Computed values

With DFT (PBEsol), we obtain for B2AsSb (R3m) (at 2 GPa) a cell volume per atom of 15.5 A^3/atom.
With DFT (PBEsol), we obtain for rhombohedral ordered Mg$_{0.5}$Zn$_{0.5}$Se (R$\bar{3}$m) (-1.2% strain applied along the [0001] axis) a cell volume per atom of 19.2 A^3/atom.
With DFT (PBE), we obtain for tetragonal Ag$_2$BaS$_2$ (I4/mmm) a cell volume per atom of 23.4 A^3/atom. As measured, Ag2BaS2 (P-3m1) has a volume of 23.97 Å³/atom (diffraction).
With GFN1-xTB (tight binding), we obtain for zinc-blende AlAs (F-43m) a cell volume per atom of 21.7 A^3/atom. Experiment gives it a volume of 22.67 Å³/atom (diffraction).
Calculations on trigonal Ge$_5$Si (P3m1) ((11$\bar{2}$0) plane strained biaxially by +0.75%) with Tersoff (force field) yield a cell volume per atom of 22.4 A^3/atom.
Calculations on tetragonal ordered ZnS$_{0.5}$Se$_{0.5}$ (P$\bar{4}$m2) ((001) plane strained biaxially by +1.5%) with r2SCAN+D3(BJ) yield a cell volume per atom of 20.9 A^3/atom.
Calculations on beta-cristobalite-type GeO2 (I-42d) with DFT-LDA yield a cell volume per atom of 15.4 A^3/atom. In the lab, GeO2 (P42/mnm) shows a volume of 9.21 Å³/atom (diffraction).
Calculations on rock-salt TaC (Fm-3m) with PBEsol+SOC yield a cell volume per atom of 11.0 A^3/atom. In the lab, TaC (Fm-3m) shows a volume of 11.04 Å³/atom (diffraction).
Calculations on MgZnO2 (P-6m2) with DFT-LDA yield a cell volume per atom of 10.7 A^3/atom.
With PBEsol+D3, we obtain for hexagonal lanthanum oxysulfide a cell volume per atom of 19.1 A^3/atom. Experimentally, it has a volume of 19.70 Å³/atom (diffraction).
With DFT (PBEsol), we obtain for gallium(III) arsenide ((111) plane strained biaxially by +3%) a cell volume per atom of 24.1 A^3/atom. In the lab, unstrained GaAs (F-43m) shows a volume of 22.59 Å³/atom (diffraction).
With DFT-LDA, we obtain for BaSrAl8 (Cmmm) a cell volume per atom of 21.7 A^3/atom.
Calculations on marcasite-type ruthenium ditelluride (Pnnm) with PET-OMat-S (machine-learned potential) yield a cell volume per atom of 23.4 A^3/atom. Experiment gives it a volume of 22.66 Å³/atom (diffraction).
With PET-OMat-S (machine-learned potential), we obtain for Nowotny–Juza lithium zinc nitride a cell volume per atom of 10.0 A^3/atom. When LiZnN (F-43m) is measured, the volume is 9.67 Å³/atom (diffraction).
With DFT (PBEsol), we obtain for α-magnesium antimonide (-1% strain applied along the [11$\bar{2}$0] axis) a cell volume per atom of 25.7 A^3/atom. In experiments on unstrained Mg3Sb2 (P-3m1), the volume is 26.18 Å³/atom (diffraction).
With PET-OMAD-S (machine-learned potential), we obtain for cubic lithium iodide a cell volume per atom of 25.7 A^3/atom. As measured, it has a volume of 27.00 Å³/atom (diffraction).
Calculations on hexagonal AuGeLu (P6$_3$mc) with DFT (PBE) yield a cell volume per atom of 20.4 A^3/atom. In the lab, it shows a volume of 19.68 Å³/atom (diffraction).
With DFT (PBEsol), we obtain for CsCl-type MoTa a cell volume per atom of 16.3 A^3/atom.
Calculations on tetragonal CaO$_8$SrW$_2$ (I$\bar{4}$) with DFT (PBEsol) yield a cell volume per atom of 13.7 A^3/atom.
With DFT (PBE), we obtain for zinc blende cuprous bromide a cell volume per atom of 23.5 A^3/atom. Experiment gives CuBr (F-43m) a volume of 23.09 Å³/atom (diffraction).
With MACE-MPA-0 (machine-learned potential), we obtain for rock-salt HfC (Fm-3m) a cell volume per atom of 12.6 A^3/atom.
With PET-OMAD-S (machine-learned potential), we obtain for zircon-type lutetium arsenate a cell volume per atom of 13.1 A^3/atom. When it is measured, the volume is 12.53 Å³/atom (diffraction).
With PET-MAD-S 1.6 (machine-learned potential), we obtain for NaN3 (R-3m) a cell volume per atom of 14.3 A^3/atom.
With AM05, we obtain for orthorhombic Mo$_3$Ta (Cmmm) a cell volume per atom of 15.8 A^3/atom.